When PbSb2O6 (P-31m) is measured, the optical gap is 3.54 eV (taking the edge as indirect, at an unstated temperature, by diffuse reflectance, on a powder). Within r2SCAN0, trigonal lead metaantimonate (PbSb₂O₆) [#162] (remark: doubtful: the step to a band edge, which was taken from another method's bands, may not hold here) is found to have a calculated band gap of 4.3 eV.

Experiment gives unstrained S (native sulfur, Fddd) a band gap of 2.6 eV (approximate). S [P3221] (+0.75% biaxial strain in the (0001) plane) was studied in rev-vdW-DF2, where its calculated band gap equals 1.8 eV.

As measured, AlP (F-43m) has a band gap of 2.45 eV (300 K). 2H-aluminum phosphide was studied in WC, where its calculated band gap equals 1.8 eV.

Y7GaN8 [P-6m2] was studied in HSE, where its calculated band gap equals 2.1 eV.

Within GGA-PBE, hexagonal molybdenum monoarsenide (MoAs) [#194] is found to have a calculated band gap of 0.0 eV.

Within GGA-PBEsol, orthorhombic TaW₂O₈ [#38] (+1.6% strain along [010], no Poisson relaxation) is found to have a calculated band gap of 0.0 eV.

In the lab, unstrained Sr2SnO4 (Cmce) shows an optical gap of 4.6 eV (roughly, at an unstated temperature, by optical absorption). Within HSE06@PBE, Ruddlesden-Popper strontium orthostannate [#139] (-1.2% isotropic strain within the (100) plane) is found to have a calculated band gap of 4.7 eV.

Within HSE06@PBE, tetragonal GaAl₂As₃ [#119] is found to have a calculated band gap of 2.0 eV.

Experimentally, unstrained Cu2ZnSnSe4 (kesterite, I-4) has a band gap of 1.05 eV (direct, at zone centre, diffuse reflectance and transmission). tetragonal CZTSe (Cu₂ZnSnSe₄) [#121] (ε_biax = +1.6% in the (001) plane, all other strains zero) was studied in GGA-PBEsol, where its calculated band gap equals 0.0 eV.

Measurements on CuBr (F-43m) find a band gap of 3.0 eV (approximate). Within AM05, beta-CuBr [P63mc] is found to have a calculated band gap of 1.0 eV.

Within HSE, trigonal ordered In₀.₇₅Ga₀.₂₅Se₀.₇₅S₀.₂₅ [#156] (-2.4% isotropic strain within the (0001) plane) is found to have a calculated band gap of 1.7 eV.

Within HSE06@PBE, orthorhombic Mg₃PAs [#67] (ε_biax = -3% in the (100) plane, all other strains zero) is found to have a calculated band gap of 1.3 eV.

Ge3SiO8 [P2] was studied in HSE06@PBE, where its calculated band gap equals 3.8 eV.

Measurements on Sr0.5Ba0.5TiO3 (alloy, Pm-3m) find an optical gap of 3.2 eV (film, spin-coated at 8000 rpm on Si(100), annealed 850 C, reflectance Tauc plot). Within r²SCAN, tetragonal ordered Sr₀.₅Ba₀.₅TiO₃ [#123] is found to have a calculated band gap of 2.3 eV.

monoclinic CaCoSi₂O₆ [#15] (FM spin arrangement) was studied in HSEsol (remark: doubtful), where its calculated band gap equals 4.2 eV.

Experimentally, unstrained Ag3PS4 (Pmn21) has an optical gap of 2.43 eV (at room temperature, by diffuse reflectance). Within LDA, orthorhombic silver thiophosphate (Ag₃PS₄) [#31] (+2.4% isotropic strain within the (001) plane) is found to have a calculated band gap of 1.0 eV.